SevenNet-0 (machine-learned potential) run on ZrTiPd2Cu2In2 [P-4m2] (remark: without LO-TO splitting) finished: highest-frequency Γ mode without LO–TO splitting = 200 1/cm
rVV10 run on Hf2ZrSnSe8 [C2/m] (remark: without LO-TO splitting) finished: highest-frequency Γ mode without LO–TO splitting = 219 1/cm
HSE12 run on cubic TiAsH [F-43m] (remark: without LO-TO splitting) finished: highest-frequency Γ mode without LO–TO splitting = 337 1/cm
GGA-PBEsol run on NbNiCuAl [P63mc] (remark: without LO-TO splitting) finished: highest-frequency Γ mode without LO–TO splitting = 372 1/cm
PET-OMat-S (machine-learned potential) run on hexagonal ThTlInF6 [P-6], under biaxial strain of +3% in the (0001) plane, other dimensions fixed (remark: without LO-TO splitting) finished: highest-frequency Γ mode without LO–TO splitting = 411 1/cm
SevenNet-0 (machine-learned potential) run on Li2RhSb [F-43m] (remark: without LO-TO splitting) finished: highest-frequency Γ mode without LO–TO splitting = 346 1/cm
r²SCAN run on rhombohedral MgHg2ZnTe4 [R3m] (remark: without LO-TO splitting) finished: highest-frequency Γ mode without LO–TO splitting = 260 1/cm
MACE-MPA-0 (machine-learned potential) run on TiV3Ru4 [P4/mmm] (remark: without LO-TO splitting) finished: highest-frequency Γ mode without LO–TO splitting = 299 1/cm
HSE run on HgZn5S4Te2 [R3], +1.5% shear strain between [11-20] and [0001] (remark: without LO-TO splitting) finished: highest-frequency Γ mode without LO–TO splitting = 309 1/cm
MACE-MPA-0 (machine-learned potential) run on rhombohedral Ba3Ga4O9 [R-3m] (remark: without LO-TO splitting) finished: highest-frequency Γ mode without LO–TO splitting = 638 1/cm
GGA-PBEsol run on TiNH [F-43m], +3% shear strain between [001] and [110] (remark: without LO-TO splitting) finished: highest-frequency Γ mode without LO–TO splitting = 1210 1/cm
HSE run on tetragonal MgPt2In [P4/mmm] (remark: without LO-TO splitting) finished: highest-frequency Γ mode without LO–TO splitting = 281 1/cm
r2SCAN+D4 run on CuNCO [Cmcm] (remark: without LO-TO splitting) finished: highest-frequency Γ mode without LO–TO splitting = 2156 1/cm
r²SCAN run on wurtzite InSb [P6_3mc], +5.4% shear, axes [1-100] and [0001] (remark: without LO-TO splitting) finished: highest-frequency Γ mode without LO–TO splitting = 176 1/cm [expt.: unstrained InSb (zinc blende, F-43m): highest zone-centre phonon 180 cm⁻¹ (Raman spectroscopy)]
MACE-MPA-0 (machine-learned potential) run on tetragonal Sn2Si3C4Ge [I-4m2] (remark: without LO-TO splitting) finished: highest-frequency Γ mode without LO–TO splitting = 622 1/cm
MACE-MPA-0 (machine-learned potential) run on rhombohedral Zr2InN [R-3m] (remark: without LO-TO splitting) finished: highest-frequency Γ mode without LO–TO splitting = 425 1/cm
MACE-MPA-0+D3(BJ) (machine-learned potential) run on monoclinic Al8P5Sb3 [Pm], +2.25% biaxial strain parallel to (010) (remark: without LO-TO splitting) finished: highest-frequency Γ mode without LO–TO splitting = 408 1/cm
BEEF-vdW run on antifluorite Li2O, ε_[001] = +3%, uniaxial (remark: without LO-TO splitting) finished: highest-frequency Γ mode without LO–TO splitting = 529 1/cm [expt.: unstrained Li2O (antifluorite, Fm-3m): highest zone-centre phonon 520 cm⁻¹ (powder, Raman spectroscopy)]
PET-OMAD-S (machine-learned potential) run on tetragonal ZrTe [P4/nmm] (remark: doubtful: it relaxed to a cell whose proportions differ from the given one's by over 8%; without LO-TO splitting) finished: highest-frequency Γ mode without LO–TO splitting = 195 1/cm
LDA run on cubic In3BN4 [P-43m] (remark: without LO-TO splitting) finished: highest-frequency Γ mode without LO–TO splitting = 697 1/cm
r2SCAN+D3(BJ) run on triclinic TiTeSe2S2 [P-1], under biaxial strain of +3.6% in the (100) plane, other dimensions fixed (remark: without LO-TO splitting) finished: highest-frequency Γ mode without LO–TO splitting = 304 1/cm
HSE run on tetragonal SrZrPd2 [P4/mmm], under biaxial strain of -1.5% in the (001) plane, other dimensions fixed (remark: without LO-TO splitting) finished: highest-frequency Γ mode without LO–TO splitting = 180 1/cm
LDA run on trigonal CaMg5As4 [P-3m1] (remark: without LO-TO splitting) finished: highest-frequency Γ mode without LO–TO splitting = 290 1/cm
HSE run on tetragonal Ni2AuGa [P4/mmm], +2.4% biaxial strain parallel to (001) (remark: without LO-TO splitting) finished: highest-frequency Γ mode without LO–TO splitting = 233 1/cm
HSE run on Ta2CrCu [Fm-3m] (remark: without LO-TO splitting) finished: highest-frequency Γ mode without LO–TO splitting = 255 1/cm
LDA run on tetragonal Ga4PN2Sb [P-4m2] (remark: without LO-TO splitting) finished: highest-frequency Γ mode without LO–TO splitting = 515 1/cm
GGA-PBEsol run on rhombohedral SnGe5C2 [R3m], +1.5% biaxial strain parallel to (0001) (remark: without LO-TO splitting) finished: highest-frequency Γ mode without LO–TO splitting = 879 1/cm
GGA-PBEsol run on AgAuI2 [C2/m] (remark: without LO-TO splitting) finished: highest-frequency Γ mode without LO–TO splitting = 203 1/cm
MACE-MPA-0 (machine-learned potential) run on TiMo5Sb2 [P-4m2] (remark: without LO-TO splitting) finished: highest-frequency Γ mode without LO–TO splitting = 233 1/cm
MACE-MPA-0 (machine-learned potential) run on hexagonal KZnP [P6_3/mmc] (remark: without LO-TO splitting) finished: highest-frequency Γ mode without LO–TO splitting = 280 1/cm
EAM (force field) run on hcp Ru [P63/mmc], +1% uniaxial strain along [1-100] (remark: without LO-TO splitting) finished: highest-frequency Γ mode without LO–TO splitting = 321 1/cm
vdW-DF2 run on monoclinic LiSeAsS [Pm] (remark: without LO-TO splitting) finished: highest-frequency Γ mode without LO–TO splitting = 368 1/cm